Calculated properties

With CCSD(T)//ωB97X-D3(BJ), we obtain for electron-induced dipolar dissociation (DD) of an isolated TiO molecule into Ti⁺ and O⁻ (remark: not checked against measurements; some of this molecule's thresholds have a large triples correction) a thermochemical threshold E$_{th}$(0 K) of 12.51 eV. With B2GP-PLYP-D3(BJ)//ωB97X-D3(BJ), we obtain for the process SrS(g) + e⁻ → Sr(g) + S⁺(g) + 2e⁻ (remark: not checked against measurements) a thermochemical threshold E$_{th}$(0 K) of 13.77 eV. With r²SCAN+rVV10, we obtain for an unsupported 8-cation-layer Hf$_{0.5}$Zr$_{0.5}$O$_{2}$ (110) slab cleaved from the tetragonal P42/nmc phase (2 O replaced (2 F for each) per 26 Å² surface cell per side, layer-by-layer Hf/Zr ordering, indices of the 3.6 × 3.6 × 5.2 Å bulk cell) (remark: not checked against measurements; it may have no barrier to the lower form; only metastable) a longitudinal surface stress along the 5.06 Å edge of the surface cell (negative if compressive) of 0.05 N/m, a tension-positive surface stress at right angles to the cell's 5.06 Å side of -2.78 N/m and an unsigned shear surface stress along the cell's 5.06 Å side of 0.04 N/m. Calculations on Ga incorporated on the P sublattice (Ga$_{P}$) in InP (overall spin moment 2 μB when the defect charge is 0, 1 μB when it is -1) with HSE06 (remark: the spin is unsure; such values missed their lab check) yield a reorganization energy in charge state 0, from the optimized geometry of charge state -1 of 0.24 eV, a HR factor, q = 0, starting at the q = -1 geometry of 17, an effective phonon energy ħΩ in charge state 0, along the 0/-1 configuration coordinate of 13 meV, a reorganization energy in charge state -1, from the optimized geometry of charge state 0 of 0.28 eV, a HR factor, q = -1, starting at the q = 0 geometry of 17 and an effective phonon energy ħΩ in charge state -1, along the 0/-1 configuration coordinate of 15 meV. Calculations on sulfur at a coherent Σ3 (111)[1$\bar{1}$0] twin boundary in face-centered cubic rhodium (on Rh sites, solute coverage 5.33 atoms/nm²) with LAK + Landauer transport (remark: the same calculation in r2SCAN missed its lab check on pure metals' clean boundaries; may not be converged) yield a ΔRA relative to the clean boundary of 0.395 fΩ m², a RA of 0.462 fΩ m², an electron reflection coefficient R (mean) of 50.8 % and a specific Landauer conductance (per unit area) of 1.098 ×10¹⁵ S/m². With r2SCAN, we obtain for orthorhombic LuNiSn [Pnma] (short axis b, intermediate axis a, long axis c) a unit-cell parameter a of 6.929 Å, a b of 4.390 Å and a cell length c of 7.570 Å. In experiments on it, c = 7.601 Å (polycrystal, Debye-Scherrer X-ray diffraction, on the paper's own axes). With HSE06 (partly with r²SCAN force constants) + T-matrix and Boltzmann transport, we obtain for interstitial F (F$_{i}$) in rhombohedral GaInO$_{4}$Zn [R3m] (ordered approximant, 1e20 defects/cc, each with charge -1, excl. free-carrier scattering, directional avg.) (remark: the same calculation in r2SCAN missed its lab check on dopants that give free carriers; the defect's scattering is probably a little low; the real, disordered material conducts heat much less well) a k$_{L}$ (T = 300 K, boundary scattering length 20 nm) of 5.09 W/(m K), a k$_{L}$ (T = 300 K, boundary scattering length 100 nm) of 8.76 W/(m K) and a k$_{L}$ (T = 300 K, boundary scattering length 1000 nm) of 14.7 W/(m K). Calculations on the unimolecular gas-phase decomposition of V(SH)$_{3}$ to V(SH)$_{2}$ + SH with B2GP-PLYP-D3(BJ)//ωB97X-D3(BJ) (remark: not checked against measurements) yield a dissociation energy at 0 K of 2.88 eV. With HSE06, we obtain for Sb incorporated on the Ta sublattice (Sb$_{Ta}$) in ferroelectric LiO$_{3}$Ta a d$_{NN}$(Sb–O) at q = +2 of 1.89 Å, a Sb off-site displacement, q = +2 of 0.18 Å, a d$_{NN}$(Sb–O) at q = 0 of 1.95 Å, a Sb off-site displacement, q = 0 of 0.05 Å, a d$_{NN}$(Sb–O) at q = -2 of 2.15 Å and a Sb off-site displacement, q = -2 of 0.04 Å. With HSE06, we obtain for the H–Ti complex (H$_{i}$–Ti$_{Hf}$) in monoclinic HfO$_{2}$ [P2$_{1}$/c] (charge 0, spin 1/2, about C1 symmetry, nucleus: Hf with 7 O at 2.04 to 2.24 Å, 3.51 Å from the atom with the most spin) (remark: hardly checked against measurements for such a metal; the isotropic part lacks core polarization) a smallest-magnitude principal value of the ¹⁷⁷Hf hyperfine tensor of 5.11 MHz, a ¹⁷⁷Hf HFC principal value A$_{ii}$ (second largest in magnitude) of 5.50 MHz and a ¹⁷⁷Hf principal hyperfine coupling constant (largest in magnitude) of 5.94 MHz. With r²SCAN on r²SCAN+rVV10 geometries, we obtain for one triplet O2 molecule in OSG (SiCOH) with a Si-CH$_{2}$-Si to Si-O-Si ratio of 1:3 (Si$_{32}$C$_{16}$O$_{48}$H$_{32}$ cell) (remark: not checked against measurements; the glass is a bond-switching model; the search can miss sites where the gas takes an electron or reacts) a solution energy E$_{sol}$ at the lowest-energy site (gas-phase reference, negative = bound, median over 5 simulation cells) of -0.09 eV. Calculations on the reaction B(CH3)3(g) → B(CH3)2* + CH3* (dissociative adsorption) at two neighbouring top atoms (bare Si and bare Si) on otherwise H-saturated 4H-SiC(0001) (0.98 nm² surface cell) with r²SCAN+rVV10 yield a TS distance between the B and Si atoms that become bonded of 2.09 Å, a TS distance between the C and Si atoms that become bonded of 2.19 Å, a TS bond length of the B–C bond that is cleaved of 1.79 Å and a lower-bound estimate of the transition structure's imaginary frequency of 396 cm^-1.